At the AM05 level, Ba2HgIn2O6 (space group R-3m) shows a theoretical band gap of 0.36 eV.
According to PBE0@PBE, Mo4S5SeTe2 (space group Cm) (-1.5% biaxial strain in the (100) plane) has a theoretical band gap of 1.78 eV.
According to PBE, FeCrCN (space group P3m1) (-2.4% biaxial strain parallel to (0001)) has a theoretical band gap of 0.00 eV.
At the LDA level, ordered Sn<sub>0.5</sub>Ge<sub>0.5</sub>Se<sub>0.5</sub>Te<sub>0.5</sub> (space group Pmn2<sub>1</sub>) (+3% biaxial strain parallel to (010), zero out-of-plane strain) shows a theoretical band gap of 0.58 eV.
At the TPSS level, Sc5AlN6 (space group R32) shows a theoretical band gap of 0.72 eV.
At the LDA level, ordered Pd<sub>3</sub>Li<sub>3</sub>ZnSn<sub>0.5</sub>Ge<sub>0.5</sub> (space group Fmm2) shows a theoretical band gap of 0.00 eV.
At the HSE06@PBE level, Pt<sub>2</sub>BaSe<sub>3</sub> (space group P4<sub>1</sub>2<sub>1</sub>2) shows a theoretical band gap of 1.63 eV.
According to r²SCAN0+D4, NaNdS2 (space group R-3m) (-0.5% biaxial strain in the (0001) plane) has a theoretical band gap of 4.06 eV.
According to PBEsol, PbCa (space group I4/mmm) (keeping the CaIn lattice) has a theoretical band gap of 0.00 eV.
At the PBEsol level, RuZrN<sub>2</sub> (space group R-3m) (shear strain of +3.6% between the [0001] and [1-100] directions) shows a theoretical band gap of 0.32 eV.
At the PBEsol level, Pb<sub>3</sub>Si<sub>5</sub> (space group Amm2) (keeping the Sn<sub>3</sub>Si<sub>5</sub> lattice) shows a theoretical band gap of 0.00 eV.
At the AM05 level, rock-salt GaAs (space group Fm-3m) shows a theoretical band gap of 0.00 eV. In the lab, GaAs (zincblende, F-43m) shows a band gap of 1.42 eV (300 K, spectroscopic ellipsometry).
According to PBE0, ZnTe (+2.4% biaxial strain parallel to (001)) has a theoretical band gap of 2.29 eV. Measurements on unstrained ZnTe (cubic, F-43m) find a band gap of 2.26 eV (300 K).
At the HSE06@PBE level, ordered Mg<sub>0.5</sub>Zn<sub>0.5</sub>O (space group P-4m2) (+2% biaxial strain parallel to (001)) shows a theoretical band gap of 3.56 eV. In experiments on Mg0.5Zn0.5O (alloy, P63mc), the band gap is 4.5 eV (film).
At the PBEsol level, ordered Ga<sub>1.5</sub>Al<sub>0.5</sub>NP (space group Cm) (shear strain of +1.5% between the [010] and [100] directions) shows a theoretical band gap of 0.00 eV.
According to r²SCAN+rVV10, Ti (space group Fm-3m) has a theoretical band gap of 0.00 eV. Experiment gives Ti (hexagonal) a band gap of 0 eV (a metal, no gap).